crystal	space group	case	theory	remark	result	observed
In2AlSb2As (11-20) surface	P3m1	d_slab = 6.6 Å	MACE-MPA-0 (machine-learned potential)	-	surface energy per unit area 0.43 J/m2	-
LiCo3Fe3Si4	R3m	-	PET-OMat-S (machine-learned potential)	-	enthalpy of formation -0.38 eV atom⁻¹	-
ordered SnS1.5Se0.5	Pmc21	substitutional bismuth on the selenium site (BiSe), 1 of 4 replaced	r2SCAN	doubtful: the run may have ended in a false, metastable or unconverged electronic or spin state	net μ_spin per cell 0.344 Bohr magnetons; max. atomic spin moment ms 0.126 Bohr magnetons	-
monoclinic GaAlO3	C2/m	(001) surface, 11.1 Å film	PBE	-	IP 6.79 eV	-
ordered Sc0.5Al0.5N (11-20) surface	R3m	d_slab = 9.7 Å	vdW-DF-cx	-	electron affinity χ 1.93 eV	-
CdSnF6	R-3	In substituting for Cd, 1 in 4	r2SCAN	doubtful	unit-cell parameter a 5.248 Å; relative variation of the volume per atom 0.656 %	-
magnesium oxide (001) surface	Fm-3m	d_slab = 12.7 Å	PBE	-	surface energy per unit area 0.89 J/m2	surface energy 1.2 J/m² ((001) face, extrapolated to 0 K, cleavage or contact angle)
Mo4GaS8	F-43m	-	HSE06	-	max. atomic spin moment ms 0.180 Bohr magnetons	-
W2As3	C2/m	substitutional silicon on the arsenic site (SiAs) (site 2 of 3), 5.56% Si substitution	TPSS	-	DOS near EF (about ±0.4 eV) 0.404 states/eV per atom	-
2H-germanium	-	antimony at a substitutional site (SbGe), +1.5% equibiaxial strain parallel to (0001), Sb doping level 6.25%	PBEsol	-	unit-cell parameter a 4.068 Å; lattice constant c 6.651 Å; avg. dopant–NN distance (4 neighbors) 2.651 Å; relative variation of the volume per atom 1.224 %	-
Li2TiWO6	R3	neutral lithium-on-titanium antisite (LiTi), 40-atom supercell, referenced to the pure elements	PBE	-	E_form 9.66 eV	-
Ir2Pd (100) surface	I4/mmm	d_slab = 4.1 Å	PBE	-	⟨dNN⟩ 2.583 Å; height difference between the highest and lowest nuclei in the film 2.856 Å; minimum nearest-neighbour distance 2.448 Å	-
TaNbO5	Amm2	-	r2SCAN	-	enthalpy of formation -2.97 eV atom⁻¹	-
ordered Hf2ZrAl0.25Ga0.75	Fmm2	-	r2SCAN	-	DOS near EF (about ±0.4 eV) 0.868 states/eV per atom	-
3R-calcium disilicide (11-20) surface	-	d_slab = 3.8 Å	r2SCAN	-	electron work function 3.02 eV	-
W3MoB8	P3m1	-	PBEsol	-	enthalpy of formation -0.41 eV atom⁻¹	-
silica	-	(010) thin film, ca. 9 Å thick, outermost oxygen exchanged for sulfur	HSE06	-	theoretical energy gap 2.22 eV	-
RuPt (100) surface	Pmn21	d_slab = 5.4 Å	PBEsol	-	DOS near EF (about ±0.2 eV) 1.550 states/eV per atom	-
Ru2P	Pnma	(010) surface, 3.8 Å film	PBE	doubtful: it includes the strain energy of another functional's geometry	surface energy per unit area 2.03 J/m2	-
thiospinel LiTi2S4	-	-	PBE	doubtful	DOS near EF (about ±0.4 eV) 0.508 states/eV per atom; spin polarization near the Fermi level 8.89 %; max. atomic spin moment ms 0.070 Bohr magnetons	-
CsZr2As2	I4/mmm	(100) surface, 4.5 Å film	PBEsol	-	⟨dNN⟩ 2.812 Å; height difference between the highest and lowest nuclei in the film 2.011 Å; minimum nearest-neighbour distance 2.585 Å	-
Sc5InN6	C2/m	(100) surface, 9.5 Å film	PBEsol	-	⟨dNN⟩ 2.119 Å; height difference between the highest and lowest nuclei in the film 8.010 Å; minimum nearest-neighbour distance 2.091 Å	-
dicopper antimonide (100) surface	P4/nmm	d_slab = 4.0 Å	PBEsol	-	DOS near EF (about ±0.2 eV) 0.771 states/eV per atom	-
CaF2	I4/mmm	Sc substituting for Ca, under +1% of biaxial strain in the (001) plane, 1 in 8	PBE	-	theoretical widest band gap in the vicinity of the Fermi level 6.722 eV; theoretical E_gap (HOMO-LUMO) 0.027 eV	undoped CaF2 (Fm-3m): band gap 11.8 eV
A-type Lu2O3	P-3m1	under -1.5% of biaxial strain in the (0001) plane	PBEsol	-	unit-cell parameter a 3.510 Å; lattice constant c 5.814 Å	-
TiMnSi2	Pmn21	-	PET-OMat-S (machine-learned potential)	-	enthalpy of formation -0.52 eV atom⁻¹	-
Cs2CaSnBr6	P4/mmm	-	HSE06@PBE	-	theoretical energy gap 1.84 eV	-
lithium calcium silicate	I-42m	neutral calcium-on-lithium antisite (CaLi), 32-atom supercell, referenced to the pure elements	LDA	doubtful: it includes the strain energy of another functional's geometry	E_form 2.66 eV	-
SbBr3	R-3	sheet, 3 layers	r2SCAN+D3(BJ)	-	electron affinity χ 3.91 eV	-
TiFeB2 (100) surface	Pmn21	d_slab = 4.5 Å	r2SCAN	not the ground state; doubtful: it includes the strain energy of another functional's geometry	surface energy per unit area 3.23 J/m2	-
Sc2AlN3	C2/m	(001) surface, 17.7 Å film	r2SCAN	-	surface energy per unit area 2.17 J/m2	-
zirconium nitride	P63/mmc	-	PBEsol	-	mean atomic volume 11.8 A^3/atom	ZrN (Fm-3m): volume 11.99 Å³/atom (diffraction)